Simulation summary

Nb$_{2}$ZnC in #194 (+2% (10$\bar{1}$0) biaxial strain) was studied in HSE06, where its computed band gap E$_{g}$ equals 0.00 eV.
In experiments on HgNi (P4/mmm), the volume is 13.99 Å³/atom (diffraction). Within HSE06, HgNi in #221 is found to have a mean atomic volume of 15.1 Å^3/atom.